Simulation summary

| crystal | space group | system | experiment | method | remark | result |
|---|---|---|---|---|---|---|
| Zr2NSe | #123 | - | - | SevenNet-0 (machine-learned potential) | - | GH 49.24 GPa; Young's modulus (Voigt–Reuss–Hill average) 135.9 GPa; elastic stiffness constant C11 243.6 GPa; elastic stiffness constant C12 175.7 GPa; elastic stiffness constant C13 134.6 GPa; elastic stiffness constant C33 332.1 GPa |
| InGa2PBi2 | #119 | under biaxial strain of +1.5% in the (001) plane | - | r2SCAN+rVV10 | - | calculated VBM–CBM gap 0.00 eV |
| SnZnO2 | #160 | - | - | PBEsol | without LO-TO splitting | highest-frequency Γ mode without LO–TO splitting 484 cm⁻¹ |
| Ga2Al3P2As3 | #44 | under biaxial strain of -3% in the (100) plane | - | HSE06@PBE | - | calculated VBM–CBM gap 1.64 eV |
| EuGaAl3 | #119 | under biaxial strain of -2% in the (001) plane | - | PBEsol | - | net magnetic moment μ 1.39 Bohr magnetons per atom |
| hexagonal diamond elemental silicon | - | under biaxial strain of +3.6% in the (0001) plane, other dimensions fixed | - | PBEsol | - | lowest Γ-point phonon frequency excluding acoustic modes (imaginary reported as negative) 99.26 cm⁻¹ |
| cubic SrRuO3 | Pm-3m | - | SrRuO3 (Pnma): ordered moment 1.4 μB (for Ru, neutron powder diffraction) | LAK | - | N(E) within ~0.2 eV of EF 0.246 states/eV per atom; spin polarization near the Fermi level -55.66 %; largest atomic spin magnetic moment 1.712 μ_B |
| NaCl-type lanthanum monotelluride | - | under biaxial strain of +1.5% in the (110) plane | - | PBE | - | N(E) within ~0.2 eV of EF 0.750 states/eV per atom; average vF 5.944 10⁵ m/s |
| Pb3SSe2 | #71 | - | - | PET-MAD-S 1.6 (machine-learned potential) | - | GH 23.67 GPa; Young's modulus (Voigt–Reuss–Hill average) 61.36 GPa; Hill-averaged Poisson ratio 0.296; aggregate compressional wave velocity VP 3.228 km s⁻¹; transverse acoustic velocity vT in polycrystalline form 1.737 km s⁻¹; θD from the mean sound velocity 188.7 K |
| Al2NP | #160 | - | - | PBE0 | - | calculated VBM–CBM gap 0.87 eV |
| CdZnS2 | P3m1 | -2.4% biaxial strain in the (0001) plane | - | PBE | - | mean atomic volume 22.2 Å³ per atom |
| Si4GeC2Sn | #6 | under biaxial strain of +4.5% in the (100) plane | - | PBEsol | - | mean atomic volume 17.1 Å³ per atom |
| ordered Ga0.2Sc0.8N | #166 | - | - | PBE | without LO-TO splitting | highest-frequency Γ mode without LO–TO splitting 647 cm⁻¹ |
| In3As2Sb | #8 | - | - | r2SCAN | - | unit-cell parameter a 22.99 Å; unit cell dimension b 4.439 Å; c-axis length 7.654 Å; density 5.549 g/cm³; ⟨dNN⟩ 2.674 Å |
| ordered In1.5Al0.5O3 | #146 | under biaxial strain of -3.6% in the (0001) plane | - | GW (G₀W₀@PBEsol) | - | calculated min. direct gap 3.622 eV |
| In2CO | #187 | - | - | LDA | - | N(E) within ~0.2 eV of EF 0.124 states/eV per atom |